With DFT (r2SCAN), we obtain for a neutral O vacancy in Sr3V2O8 (R-3m) a total magnetic moment change ΔM upon vacancy formation of 0.00 Bohr magnetons.

Calculations on Ra2P2S6 (P21/c) with DFT (r2SCAN) yield a calculated energy band gap of 3.60 eV.

Calculations on Be₂GaGeSiN₅(101) surface (C222) with DFT (r2SCAN) yield an ionization potential (IP) of 5.96 eV.

With DFT (r2SCAN), we obtain for BaAg₂SnS₄ (I222) a density of 4.90 g/cm3, an energy above the lowest-energy combination of other phases of -45 meV per atom and a cohesive energy per atom of 3.77 eV atom⁻¹. Measurements on it find a density of 4.99 g/cm³ (orthorhombic, single crystal, X-ray density).

Calculations on Fr₃SbTe₃ (Pnma) with r2SCAN+D4 yield an elastic shear modulus of 4 GPa and a Young's modulus of 10 GPa.

With hybrid DFT (HSE06), we obtain for ordered Rb₀.₂₅Na₀.₅Li₀.₂₅ScO₂ (R3m) an E_form of -2.93 eV atom⁻¹.

Calculations on ordered Zr₁.₅Ti₁.₅Mo₂Te₁.₅Se₃.₅S₅ (P3) with DFT (r2SCAN) yield an E_form of -1.19 eV atom⁻¹.

Calculations on Ta₃Ni₂Si(110) surface (Fd3̄m) (non-spin-polarized) with DFT (r2SCAN) yield a specific surface energy of 2.78 J m⁻².

With DFT (r2SCAN), we obtain for the (10-11) surface of Mg5Ti3O8 (P-6m2) (remark: may be polar) a specific surface energy of 1.58 J m⁻².

With DFT (r2SCAN), we obtain for ordered In₀.₅Ga₀.₅N (P3m1) a calculated energy band gap of 0.16 eV. Measurements on In0.5Ga0.5N (alloy, wurtzite, P63mc) find a band gap of 1.75 eV (film, 295 K, optical absorption).

Calculations on Sr₃SnF₂ (Cmcm) with r2SCAN+rVV10 yield a mean atomic volume of 27.3 Å³ per atom.

With DFT (r2SCAN), we obtain for Mg6SeS5 (C2/m) an E_form of -1.63 eV atom⁻¹.

Calculations on Rb2Ra2Mn3TeO12 (P-3m1) with r2SCAN+U yield a highest magnetic moment on any atom of 2.55 Bohr magnetons, a magnetisation μ_0M of 0.00 T and an energy gain of the FM state over the most stable alternative spin configuration of -98 meV per magnetic atom.

With DFT (r2SCAN), we obtain for Ba3Zr8N12 (P-3m1) a mean atomic volume of 15.0 Å³ per atom.

With G0W0 from r2SCAN, we obtain for LaSiO₂N (C2/c) a calculated G0W0 band gap of 6.54 eV.

With DFT (r2SCAN), we obtain for Ti₅Ag₄ (P3m1) an elastic shear modulus of 34 GPa and a Young's modulus of 91 GPa.

Calculations on Bi3SbS6 (Pc) with r2SCAN+rVV10 yield a magnetic moment per atom of 0.00 μ_B/atom.

With r2SCAN+rVV10, we obtain for the (010) surface of BaNbO3 (Cmcm) a workfunction of 1.65 eV.

With DFT (r2SCAN), we obtain for AlTi2VO6 (R3) a density of 4.53 g/cm3, an energy above the lowest-energy combination of other phases of 51 meV per atom and a cohesive energy per atom of 6.53 eV atom⁻¹.

Calculations on CsInSb (C2/m) with r2SCAN+rVV10 yield a mean atomic volume of 40.8 Å³ per atom.

Calculations on HgIn₂SnSe₂S₄ (I4₁/amd) with r2SCAN+rVV10 yield a calculated energy band gap of 0.91 eV.

Calculations on TiNi₅Pb₂ (I4/mmm) with DFT (r2SCAN) yield a mean atomic volume of 16.5 Å³ per atom.

Calculations on Cs₂MgAu₉ (Pmm2) with DFT (PBEsol) yield a magnetic moment per atom of 0.00 μ_B/atom.

Calculations on Fe₅Al₂Ge (P4/nmm) with DFT (r2SCAN) yield a mean atomic volume of 12.5 Å³ per atom.

With r2SCAN+rVV10, we obtain for PbCdBr₄(110) surface (I4₁/a) an ionization potential (IP) of 7.06 eV.

With r2SCAN+U ΔSCF, scaled to measurement, we obtain for SrAl2S4 (Fddd) a predicted lowest Ce³⁺ 4f → 5d excitation energy of 3.10 eV.

Calculations on WPd₃ (P6₃/mmc) (non-spin-polarized) with DFT (r2SCAN) yield a mean atomic volume of 14.9 Å³ per atom.

With r2SCAN+rVV10, we obtain for IrSbS (Pmn2₁) a mean atomic volume of 19.2 Å³ per atom. In experiments on IrSbS (Pca21), the volume is 18.23 Å³/atom (diffraction).

Calculations on NiPd₅ (P4/nmm) with DFT (r2SCAN) yield a mean atomic volume of 14.3 Å³ per atom.

Calculations on La₂YO₃(0001) surface (P3̄m1) with r2SCAN+rVV10 yield a specific surface energy of 1.30 J m⁻².

With DFT (r2SCAN), we obtain for Lu3AsSe3 (I4132) a magnetic moment per atom of 0.00 μ_B/atom.

Calculations on NaGdAg₃Ir₃(SO₄)₈(100) surface (C2) with DFT (r2SCAN) yield a specific surface energy of 0.43 J m⁻².